Simulation summary

MgCdPb2O4 (space group P4mm) / DFT (r2SCAN) / theoretical Eg^dir 1.758 eV
HfPtSe4, atomically thin sheet / HSE03 / theoretical Eg^dir 1.354 eV
Ba2PbHf3O9 (space group P4/mmm, #123) / PBE0@PBE / theoretical Eg^dir 5.553 eV
wurtzite InN / PBEsol0 / theoretical Eg^dir 1.140 eV; vs expt.: band gap 0.7 eV (photoluminescence)
wurtzite CdS, biaxial ε∥ = +1%, (0001) plane / HSE06@PBE / theoretical Eg^dir 1.968 eV; vs expt.: unstrained CdS (wurtzite, P63mc): band gap 2.42 eV (at Γ)
Bi3SbSe3Te3 (space group R3m), +4.5% shear strain between [11-20] and [1-100] / rev-vdW-DF2 (remark: doubtful: the gap is so narrow that the bands may be crossed or inverted) / theoretical Eg^dir 0.149 eV
Li5PS4Cl2 (space group Amm2, #38) / PBE0@PBE / theoretical Eg^dir 4.662 eV
LiAgP2S6 (space group C2, #5), (010) in-plane biaxial strain of -1.5%, no out-of-plane cell relaxation / HSE06@PBE / theoretical Eg^dir 2.696 eV
BaCa3O4 (space group C2/m, #12), biaxial ε∥ = -1.5%, (010) plane / HSE06@PBE / theoretical Eg^dir 4.772 eV
In3GaSe2S2 (space group R3m, #160), (0001) in-plane biaxial strain of -1.5%, no out-of-plane cell relaxation / PBE+D3(BJ) / theoretical Eg^dir 0.833 eV
beta-Si3N4 (space group P6_3/m, #176) / HSE06@PBE / theoretical Eg^dir 5.959 eV; vs expt.: Si3N4 (γ, spinel, Fd-3m): band gap 5.05 eV (direct)
HfZrCl8 (space group P2, #3), biaxial ε∥ = +0.5%, (001) plane / PBE0@PBE / theoretical Eg^dir 6.014 eV
Ga4Se3S (space group P3m1, #156), (0001) in-plane biaxial strain of +2%, no out-of-plane cell relaxation / r2SCAN+D3(BJ) / theoretical Eg^dir 0.979 eV
corundum-type Cr2O3 / DFT (PBE) / theoretical Eg^dir 1.618 eV; vs expt.: Cr2O3 (corundum, R-3c): smallest direct gap 3.2 eV (film, 300 K, UV-Vis-IR absorption)
SnGeO2 (space group P4mm, #99) / GW (G₀W₀@PBE) / theoretical Eg^dir 2.721 eV
Sb2SeTe2 (space group R3m, #160), under uniaxial strain of -0.5% in the [1-100] direction / hybrid DFT (HSE06) / theoretical Eg^dir 0.338 eV; vs expt.: unstrained Sb2SeTe2 (alloy, R-3m): band gap 0.42 eV (98 K, FTIR)
tetragonal LaOCl / PBE+D3(BJ) / theoretical Eg^dir 4.089 eV
GeSSe, atomically thin sheet / HSE06@PBE / theoretical Eg^dir 1.346 eV
WMoO6 (space group P4mm, #99), [100] axis strained by +1.6%, remaining dimensions unchanged / HSEsol / theoretical Eg^dir 1.113 eV
Ca2SeSO6 (space group Pmn2_1, #31), biaxial ε∥ = +1.2%, (001) plane / HSE06@PBE / theoretical Eg^dir 5.932 eV
CdAlGaS4 (space group I-4), -1% biaxial strain in the (110) plane / mBJ / theoretical Eg^dir 3.695 eV
ScInN2 (space group Cm, #8) / PBEsol0 / theoretical Eg^dir 3.085 eV
K2S2O4ClF (space group Pm, #6), under uniaxial strain of -1% in the [100] direction / HSE06@PBE / theoretical Eg^dir 2.740 eV
K2TlScBr6 (space group Fm-3m, #225) / WC / theoretical Eg^dir 2.724 eV
MgZn3Se4 (space group Pm, #6) / DFT (PBEsol) / theoretical Eg^dir 1.446 eV
Ga6AlAs6Sb (space group Cm, #8), external pressure of 2 GPa / DFT-LDA / theoretical Eg^dir 0.543 eV
BiF3 (space group Pnma, #62), biaxial ε∥ = -1.5%, (001) plane / HSE06@PBE / theoretical Eg^dir 5.912 eV
BaSrZr2O6 (space group Pmm2) / HSE06@PBE / theoretical Eg^dir 5.465 eV
BiSbTe3 (space group Cc, #9), external pressure of 0.5 GPa / DFT (PBEsol) (remark: doubtful: the gap is so narrow that the bands may be crossed or inverted) / theoretical Eg^dir 0.411 eV
HfSSe (space group P-3m1, #164), external pressure of 8 GPa / r2SCAN+rVV10 / theoretical Eg^dir 1.239 eV
In3GaP4 (space group P-43m, #215) / PBE0@PBE / theoretical Eg^dir 2.309 eV; vs expt.: In0.75Ga0.25P (P63mc): band gap 1.6 eV (nanostructure, 10 K, photoluminescence assigned to band-to-band emission)
Hf3SSe5, atomically thin sheet / hybrid DFT (HSE06) / theoretical Eg^dir 1.378 eV